- Nb$_2$PtPd$_3$ (Pmm2), biaxial ε$_∥$ = -1.5%, (100) plane: PET-OMAD-S (machine-learned potential) V/N 15.2 Å3/atom
- Hf$_{12}$Te$_3$S (P1), biaxial ε$_∥$ = +2.4%, (001) plane: DFT-r2SCAN V/N 21.9 Å3/atom
- SbAsTe$_3$ (C2/m): rVV10 V/N 32.0 Å3/atom
- PbTe (Pm-3m): DFT-HSE06 V/N 31.3 Å3/atom; vs experiment: PbTe (Fm-3m): volume = 29.18 Å³/atom (diffraction)